Calculated properties

Mn$_{2}$MgSb$_{2}$ (P-3m1, #164) by r2SCAN meta-GGA -> cell volume per atom 24 Å³/atom
Cu$_{4}$Ho$_{2}$As$_{5}$ (I4/mmm, #139) by r2SCAN+rVV10 -> crystal density 8.36 g/cc, decomposition energy (negative if stable) 17 meV per atom, density of states at the Fermi level 0.26 per eV per atom
V$_{3}$Te$_{4}$ (C2/m, #12) by r2SCAN+rVV10 -> cell volume per atom 24 Å³/atom [experiment: volume 22.29 Å³/atom (diffraction)]
CuAu-ordered CuInS2 (P-4m2) by an optimally tuned hybrid (PBE-based, with a spin-orbit correction) -> calculated energy difference ΔE$_{g}$ between the smallest direct and fundamental band gaps using the optimally tuned (OT) hybrid 0.00 eV
Cu$_{3}$Ca$_{2}$SbO$_{6}$ (R-3c, #167) by HSE06 with spin-orbit coupling -> electron density-of-states effective mass on the n side 0.76 m_0, calculated E$_{g}$^dir − E$_{g}$ 0.00 eV
Y2O2(O2) (C2/m) by Boltzmann transport at a constant relaxation time (r2SCAN's bands fitted to HSE06's, with spin-orbit coupling) -> doping-optimized n-type power factor at 600 K for a 10 fs scattering time 52.4 μW/(cm K²), (S²σ)_max for electron doping along the highest-PF axis (CRTA, τ = 10 fs, T = 600 K) 93.3 μW/(cm K²), (S²σ)_max for hole doping (CRTA, τ = 10 fs, T = 600 K) 46.5 μW/(cm K²), (S²σ)_max for hole doping along the highest-PF axis (CRTA, τ = 10 fs, T = 600 K) 71.5 μW/(cm K²), m*$_{cond}$ (n-type, n = 10²¹ cm⁻³, T = 600 K) 1.20 m_0, n-type Seebeck coefficient S (CRTA, n = 10²¹ cm⁻³, T = 600 K) -149 μV/K
Co$_{2}$YB$_{2}$ (I4/mmm, #139) by r2SCAN meta-GGA -> crystal density 6.46 g/cc, cohesive energy (E$_{coh}$) 5.72 eV/atom, density of states at the Fermi level 0.298 per eV per atom
thortveitite-type indium germanate (C2/m, #12) by HSE06 hybrid DFT -> calculated smallest direct band-gap energy E$_{g}$,dir 3.82 eV [experiment: band gap 4.43 eV]
lead formate (P2$_{1}$2$_{1}$2$_{1}$, #19) by r2SCAN+rVV10 -> E$_{f}$ -1.1 eV/atom
orthorhombic ZnSnN2 (Pna21) by AMSET without the carriers' screening of phonons (r2SCAN's bands fitted to HSE06's, with spin-orbit coupling) -> fraction of hole scattering due to polar phonons in the pure crystal at 600 K 90 %, AMSET p-type PF_best/PF_worst at 600 K and the optimal doping for the best axis 1.2, p-type PF_max (AMSET, best axis, 600 K) 19.5 μW/(cm K²), electrical conductivity σ computed with AMSET for 10¹⁹ cm⁻³ hole doping at 600 K 14 S/cm, hole drift mobility μ computed using AMSET at a carrier density of 10¹⁹ cm⁻³ and 600 K 9 cm²/Vs
defect chalcopyrite cadmium indium selenide by phonons at Γ and the response to a field (r2SCAN+rVV10) -> relative permittivity ε$_{r}$ (static, AMSET input) 10.1, effective phonon energy for polar optical scattering 23 meV
HfBaN$_{2}$ (P4/nmm, #129) by DD-r2SCANH with spin-orbit coupling -> calculated energy band gap 2.5 eV [experiment: band gap 2.17 eV (polycrystal, optical absorption edge)]
L10 platinum manganese by r2SCAN meta-GGA -> bandwidth of hyperbolic dispersion 0.00 eV, CIELAB chroma C*$_{ab}$ 2, CIE L* 85, colour coordinate a* -1, b* 1, smallest principal plasma frequency ħω_p 2.63 eV
Tb3Ni4Si4 (Immm) by isotropic Eliashberg theory in r2SCAN -> isotropic Migdal–Eliashberg critical temperature 2.0 K
Zn$_{11}$Ca (I4$_{1}$/amd, #141), (211)-oriented surface by r2SCAN meta-GGA -> surface energy 1.1 J/m2
hafnium monosilicide (Cmcm, #63), (010)-oriented surface by r2SCAN meta-GGA -> work function 4.5 eV